Calculated properties

formula, symmetry, system, theory, calculated electronic band gap [eV], experiment
Al5PtPd2, I4/mmm, on the lattice of Al5PtNi2, DFT-HSE06, 0.0, -
post-perovskite magnesium metagermanate, "Cmcm, No. 63", "biaxially strained by +1% in the (001) plane, cell otherwise fixed", DFT-HSE06, 4.5, "unstrained MgGeO3 (Pbca): optical gap 5.68 eV (polycrystal, 295 K, diffuse reflectance)"
tetragonal Al3Cu2Ni2, "I4mm, No. 107", +2.4% equibiaxial strain in (001), DFT-HSE06, 0.0, -
triclinic C8H5IN2O6, "P-1, No. 2", -, HISS+SOC, 3.5, -
tetragonal Si3Y, "I4/mmm, No. 139", -, HISS, 0.0, -
trigonal AgAlMo2O8, "P-3m1, No. 164", constrained to the ScAgMo2O8 lattice, mBEEF, 3.7, -
trigonal HgSe7TeZn7, "P3m1, No. 156", -, PBE0, 1.8, -
monoclinic F6PtTa, "C2/m, No. 12", -, TASK, 0.0, -